| compound | space group | method | result | lab value |
|---|---|---|---|---|
| tetragonal ordered Ba0.5Sr0.5ZrO3 | I4mm | r²SCAN+rVV10 | density 5.78 g/cm³; energy above competing phases 30 meV/atom; cohesive energy 6.95 eV/atom | - |
| tetragonal CdBe4Te5 | I-4m2 | r²SCAN | lattice thermal conductivity in its best direction at 300 K by the Boltzmann equation in r2SCAN 13.77 W/(m K) | - |
| orthorhombic Lu2TiO5 | Cmcm | r²SCAN | net moment 0.00 μB per atom | - |
| monoclinic Y5Os2O12 | C2/m | r²SCAN with the gap of HSE06, with independent particles | film's extinction coefficient k at 365 nm 0.06; film's refractive index n at 365 nm 2.44 | - |
| Cd3Te2S | P3m1 | HSE06 | calculated least direct gap 0.99 eV; density 5.42 g/cm³; energy above competing phases 47 meV/atom | - |
| rhombohedral CaMnF6 | R-3 | r²SCAN+U | shear modulus 18 GPa; Young's modulus 38 GPa | - |
| rhombohedral YBi3Te6 | R3m | AMSET without the carriers' screening of phonons (r²SCAN's bands fitted to HSE06's, with spin-orbit coupling) | mobility of electrons at 600 K by AMSET 59 cm²/(V s); peak power factor with electrons at 600 K by AMSET 11.3 μW/(cm K²); Seebeck coefficient with 10¹⁹ electrons per cm³ at 600 K by AMSET -138 μV/K; peak figure of merit with electrons at 600 K for an assumed lattice 0.39; mobility of electrons at 600 K by AMSET along the second-best axis 76 cm²/(V s); rate at which polar phonons scatter electrons in the pure crystal at 600 K 98.7 per ps | - |
| BaPt6P2 | Pa-3 | r²SCAN | density 14.38 g/cm³; energy above competing phases -30 meV/atom; cohesive energy 5.48 eV/atom; states at Fermi level 0.39 per eV per atom | - |
| trigonal CaZn2As2 | P-3m1 | r²SCAN+rVV10 | density 5.19 g/cm³; energy above competing phases -95 meV/atom; cohesive energy 3.14 eV/atom | density 5.06 g/cm³ (CaAl2Si2 type, X-ray density, X-ray diffraction) |
| orthorhombic NbOF3 | P212121 | HSE06 | calculated band gap 5.40 eV | - |
| triclinic Ag2Cr2O7 | P-1 | r²SCAN | volume 13.3 Å³ per atom | volume 13.74 Å³/atom (diffraction) |
| Ba3Sc2O5Cl2 | I4/mmm | a photodiode's simulation (drift-diffusion, with HSE06's gap and AMSET on r²SCAN's bands) | photodiode bandwidth 2.53 GHz; bandwidth-efficiency product 2.53 GHz; saturation current density 353.1 A/cm²; quantum efficiency at 193 nm 100 % | - |